[DFT (PBEsol)] Mg2V3O8 (C2/m), +3% biaxial strain in the (001) plane: N(E) within ~0.4 eV of E_F = 0.310 states/eV per atom, spin polarisation near the Fermi level = 49.97 %, maximum atom-resolved spin moment = 0.861 Bohr magnetons, energy difference ΔE with respect to the unstrained lattice = 10.71 meV atom⁻¹, mean in-plane normal stress in the tension-positive convention = 5.861 GPa
[HSE06+D3(BJ)] CS2 (Pa-3), at 1.5 GPa: computed band gap = 3.8 eV
[DFT-LDA] C6H7N3OS (No. 14), at 2 GPa: atomic volume = 9 Å³/atom [experiment: C6H7N3OS (P21/c) at ambient pressure: volume = 10.88 Å³/atom (293 K, diffraction)]
[DFT (r2SCAN)] Ca2CdCuO4 (No. 65): R(589 nm) = 24.83 %, refractive index at a wavelength of 589 nm = 2.334, refractive index at a wavelength of 193 nm = 1.857, extinction coefficient at 193 nm = 0.711
[WC] GaAl3P2Sb2 (No. 8), +2% biaxial strain in the (001) plane: computed direct band gap = 0.254 eV
[hybrid DFT (HSE06)] CsBe4As3 (P4/mmm), on the lattice of CsBe4P3: computed band gap = 0.8 eV
[MACE-MPA-0 (machine-learned potential)] Ga4Al2AsSb5 (No. 5): minimum optical phonon frequency ω_min at the Γ point (imaginary modes negative) = 59.38 1/cm
[WC] VMnFe4 (No. 216) (remark: doubtful): total magnetic moment per atom = 1.7 Bohr magnetons per atom
[DFT (r2SCAN)] Rh8Ge (No. 139) (remark: doubtful: it includes the strain energy of another functional's geometry): heat of formation = -0.1 eV/atom
[DFT-LDA] FeCoC (No. 10), spins parallel: maximum atom-resolved spin moment = 0.980 Bohr magnetons
[DFT (PBEsol)] monoclinic aluminium niobate, -1.6% uniaxial strain along [010]: atomic volume = 12 Å³/atom
[BEEF-vdW] CaIn2O4 (Fd-3m): atomic volume = 15 Å³/atom